- ordered Al0.75Ga0.25As [No. 215]: PBE+D3(BJ) cell volume per atom 22.8 Å³/atom
- SrTiNi2As2 [No. 160]: vdW-DF-cx cell volume per atom 18.3 Å³/atom
- zinc-blende tantalum monocarbide: optB86b-vdW cell volume per atom 14.0 Å³/atom [observed: TaC (Fm-3m): volume = 11.04 Å³/atom (diffraction)]
- YCd3 [No. 225], at 2 gigapascals: DFT-r2SCAN cell volume per atom 22.0 Å³/atom [observed: YCd3 (Fm-3m) at ambient pressure: volume = 25.45 Å³/atom (diffraction)]
- AlNi2Cu2 [No. 166]: DFT-PBEsol cell volume per atom 11.5 Å³/atom
- SiC4 [No. 160], (0001) biaxial strain, ε = +1%: MEAM (force field) cell volume per atom 7.3 Å³/atom
- Co4NiSi10 [No. 139], (110) biaxial strain, ε = -1%: PET-OMat-S (machine-learned potential) cell volume per atom 12.8 Å³/atom
- ordered Ge0.5Si1.5C3 [No. 8], (001) biaxial strain, ε = -1%: GFN1-xTB (tight binding) (remark: doubtful: it relaxed to a cell whose proportions differ from the given one's by over 8%) cell volume per atom 10.4 Å³/atom
- SrCaRu2O6 [I-42m], +3% uniaxial strain along [110]: PET-OMat-S (machine-learned potential) cell volume per atom 12.2 Å³/atom
- Al2SeS [Pmn21], -0.8% uniaxial strain along [100]: DFT (LDA) (remark: doubtful: it relaxed to a cell whose proportions differ from the given one's by over 8%) cell volume per atom 23.1 Å³/atom
- ordered MgSe0.25Te0.75 [No. 115]: DFT-r2SCAN cell volume per atom 31.7 Å³/atom
- Sc5AlN6 [No. 12]: MACE-MPA-0 (machine-learned potential) cell volume per atom 11.0 Å³/atom